* PdNb3Ti4 in No. 47, neutral Ti on the Nb site (TiNb) (8-fold site), 32-atom supercell, referenced to the pure elements: r²SCAN ΔE_f -0.14 eV
* Al2InAs2Sb(100) surface in No. 119, 6.3 Å thick: HSE03 theoretical lowest direct bandgap 0.871 eV
* RhFeBaP2 in No. 119, neutral vacancy on the Ba sublattice (VBa), periodic cell with 25 atoms: mBEEF near-Fermi-level density of states (DOS, window half-width ≈ 0.4 eV) 0.345 states/eV per atom
* YZrSb in I4/mmm, Bi substituting for Sb, 1 in 10: r2SCAN+D3(BJ)-ATM substitution energy E_sub 0.78 eV
* CuHgSI in Pna21, neutral Cu-on-S antisite, 32-atom cell: LDA (remark: doubtful) total spin magnetic moment of the cell 0.000 Bohr magnetons, highest spin magnetic moment among all atomic sites 0.000 Bohr magnetons
* Mo5V3N8 in No. 10, neutral vanadium on the Mo site (site 1 of 4), 32-atom supercell, referenced to the pure elements: SevenNet-0 (machine-learned potential) ΔE_f -1.39 eV
* Cs2VOF5 in I4mm, (100) surface, 6.2 Å film: HSE theoretical energy band gap 4.98 eV
* chalcopyrite InAgTe2, Cu replacing In (CuIn), 1-in-8 replacement: HSE theoretical largest energy gap near the Fermi level 0.896 eV, theoretical E_LUMO − E_HOMO 0.000 eV; vs measured: undoped InAgTe2 (I-42d): band gap = 1.03 eV
* B2 VRu in Pm-3m, Mo substituting for Ru, 1 in 16: SOGGA11 (remark: doubtful: it includes the strain energy of another functional's geometry) substitution energy E_sub -0.54 eV
* AlCu2Ni3(0001) surface in No. 164, 18.5 Å thick: GGA-PBEsol workfunction 5.00 eV
* hexagonal Gd2O3, Ti replacing Gd (TiGd), 1-in-12 replacement: GGA-PBEsol lattice constant a 3.685 Å, unit-cell edge length c 5.876 Å, average bond length at the dopant site (7 nearest neighbors) 2.417 Å, relative variation of the volume per atom -0.241 %
* SnAu2Ba2(010) surface in No. 71, 9.6 Å thick: HSE theoretical energy band gap 0.00 eV
* BiInPt5 in No. 123, Cd replacing Bi (CdBi), 1-in-4 replacement: optB88-vdW near-Fermi-level density of states (DOS, window half-width ≈ 0.4 eV) 0.501 states/eV per atom
* Cu3MgSr2As4 in No. 21, Mn replacing Cu (MnCu) (5-fold site), 1-in-9 replacement: GGA-PBEsol near-Fermi-level density of states (DOS, window half-width ≈ 0.4 eV) 0.220 states/eV per atom, total spin magnetic moment of the cell 3.37 Bohr magnetons, highest spin magnetic moment among all atomic sites 2.788 Bohr magnetons
* Ba2AgZn3Sn4 in P-4m2, neutral Sn interstitial, 30-atom cell: SG4 near-Fermi-level density of states (DOS, window half-width ≈ 0.4 eV) 0.309 states/eV per atom
* Al2CuPt3(110) surface in No. 123, 8.0 Å thick: r²SCAN workfunction 4.97 eV
* Bi3SbS6(110) surface in No. 36, 8.5 Å thick: GGA-PBEsol surface energy per unit area 0.20 J/m²
* Nb5TaB8 in No. 5: r2SCAN+rVV10 near-Fermi-level density of states (DOS, window half-width ≈ 0.4 eV) 0.281 states/eV per atom
* Sn3Sc in No. 194: MVS near-Fermi-level density of states (DOS, window half-width ≈ 0.4 eV) 0.562 states/eV per atom
* wolframite-type TaGaO4(010) surface in No. 13, 11.2 Å thick: HISS+SOC (remark: doubtful: it includes the strain energy of another functional's geometry) surface energy per unit area 1.50 J/m²
* BaIn2Ga in Amm2, (010) surface, 10.1 Å film: HSE workfunction 3.49 eV
* Sn2InMg7 in No. 139, neutral vacancy on the Sn sublattice (VSn), periodic cell with 30 atoms: GGA-PBEsol near-Fermi-level density of states (DOS, window half-width ≈ 0.4 eV) 0.344 states/eV per atom
* Ag5Pt2 in No. 12: r²SCAN shortest interatomic contact 2.776 Å
* CoNb2TiHf3Sb2 in No. 38: MACE-MPA-0 (machine-learned potential) volume 19.2 Å3/atom
* Cd3MgTe4 in No. 221: LDA near-Fermi-level density of states (DOS, window half-width ≈ 0.4 eV) 0.417 states/eV per atom, excess enthalpy over a mechanical mixture of Fm-3m CdTe and Fm-3m MgTe 6.482 meV per atom
* Pt4NiCo2Mn in No. 42: MACE-MPA-0 (machine-learned potential) VRH shear modulus G 71.24 GPa, E_Hill 191.5 GPa, highest Gamma-point phonon wavenumber of the calculated cell 220.2 1/cm, excess enthalpy over a mechanical mixture of Fmm2 MnCo2Ni5 and Fmm2 MnCo2Pt5 -32.61 meV per atom, Voigt-Reuss-Hill Poisson ratio ν_VRH 0.344, speed of sound (longitudinal, polycrystalline) 4.450 km s⁻¹
* KCu2NbSe4 in Pm, Sb substituting for Se (next to 1 Cu and 1 Nb), 1 in 16: r²SCAN substitution energy E_sub 2.40 eV
* YbLiO2, (001)-oriented film, approx. thickness 7 Å, Fe instead of the outermost Yb: GGA-PBEsol workfunction 4.83 eV
* Rh5ScMg4(110) surface in No. 123, 8.8 Å thick: r²SCAN near-Fermi-level density of states (DOS, window half-width ≈ 0.2 eV) 0.589 states/eV per atom
* Ag4Pt7 in No. 12: SG4 (remark: doubtful: it includes the strain energy of another functional's geometry) formation energy per atom 0.00 eV/atom
* Ir5Ni in Pm: GGA-PBEsol volume 13.6 Å3/atom
* cubic BaZrO3 in Pm-3m: GGA-PBEsol speed of sound (longitudinal, polycrystalline) 6.848 km s⁻¹, transverse acoustic velocity v_T in polycrystalline form 3.956 km s⁻¹, Debye temperature Θ_D from the average sound velocity 534.6 K; vs measured: Debye temperature = 544 K (from elastic constants, ultrasonic pulse echo)